Crystal & Symmetry & Case & Method & Computed direct band gap [eV] & experiment \\
\hline
brookite (titanium dioxide) & - & - & vdW-DF-C09 & 2.315 & band gap 3.2 eV (brookite, direct) \\
yttrium aluminum gallium nitride (YAlGa$_2$N$_4$) & I$\bar{4}$, #82 & under uniaxial strain of -1.6% in the [001] direction & HSE06@PBE & 3.700 & - \\
In4 S1 Se3 & P3m1, #156 & - & GW (G0W0 from PBE) & 0.907 & - \\
Ba2LaTaO6 & C2/m & -1% biaxial strain in the (001) plane & PBEsol0 & 5.915 & - \\
cesium rubidium fluoride (Cs$_4$RbF$_5$) & C2/m, #12 & - & r2SCAN & 6.164 & - \\
indium gallium nitride (InGa$_2$N$_3$) & P6$_3$mc, #186 & - & LDA & 0.587 & - \\
Cd1 P1 Se3 & R$\bar{3}$, #148 & +2% (0001) biaxial strain, out-of-plane dimension fixed & HSE06@PBE & 2.149 & - \\
magnesium zinc oxide (MgZn$_2$O$_3$) & P3m1, #156 & P3m1 configuration, 17% heteroatomic pairs & PBE & 1.273 & MgZn2O3 (alloy, P63mc): band gap 3.99 eV (film, optical transmission) \\